C4H6O2 (P21/c): calculated and measured properties

Volume. Calculations give 8.65 Å³/atom with HSE06+D3, 8.351 Å³/atom with rVV10, 8.356 Å³/atom with r2SCAN+D3(BJ) and 8.593 Å³/atom with PET-OMat-S+D3(BJ) (machine-learned potential). Experiment gives 8.96 Å³/atom (180 K, diffraction).